Calculated properties

Na2GaI3 in No. 12, Immm-ordered / HSE06 / lattice constant a: 8.026 Å / lattice constant b: 13.92 Å / lattice constant c: 4.626 Å / density: 3.904 g/cm³ / mean distance to the nearest neighbour: 3.251 Å
GaAlPAs in Pmm2, at 3 GPa / PBEsol / lattice constant a: 3.886 Å / lattice constant b: 3.889 Å / lattice constant c: 5.493 Å / density: 4.052 g/cm³ / mean distance to the nearest neighbour: 2.365 Å / shortest distance from Ga to its first shell of neighbours: 2.351 Å
manganese trifluoride in No. 221, FM / PBEsol / lattice constant a: 3.842 Å / density: 3.277 g/cm³ / mean distance to the nearest neighbour: 1.921 Å; vs experimental value: MnF3 (triclinic, distorted rhombohedral, P-1): density = 3.66 g/cm³ (powder, X-ray diffraction)
C3H3BrN2O3 in No. 11, at p = 4 GPa / HSE06+D3 / lattice constant a: 6.282 Å / lattice constant b: 5.804 Å / lattice constant c: 6.835 Å / density: 2.700 g/cm³ / mean distance to the nearest neighbour: 1.266 Å / shortest distance from Br to its first shell of neighbours: 1.822 Å
UPt2 in Cmcm / PBEsol / lattice constant a: 4.111 Å / lattice constant b: 9.722 Å / lattice constant c: 5.586 Å / density: 18.69 g/cm³ / mean distance to the nearest neighbour: 2.793 Å; vs experimental value: a = 4.12, b = 9.68, c = 5.6 Å (diffraction, on the paper's own axes)
RbAu2PSe4 in No. 23, under biaxial strain of +2.25% in the (001) plane / HSE06 / lattice constant a: 6.582 Å / lattice constant b: 8.718 Å / lattice constant c: 8.875 Å / density: 5.389 g/cm³ / mean distance to the nearest neighbour: 2.465 Å / shortest distance from Se to its first shell of neighbours: 2.239 Å
Ba2AuO2Br in No. 166 / r2SCAN / lattice constant a: 4.339 Å / lattice constant c: 29.91 Å / density: 5.963 g/cm³ / mean distance to the nearest neighbour: 2.438 Å
Hf2CS MAX phase / r2SCAN / lattice constant a: 3.374 Å / lattice constant c: 11.99 Å / density: 11.27 g/cm³ / mean distance to the nearest neighbour: 2.377 Å / shortest distance from C to its first shell of neighbours: 2.284 Å / longest distance from C to its first shell of neighbours: 2.284 Å; vs experimental value: a = 3.369, c = 12.017 Å (powder XRD)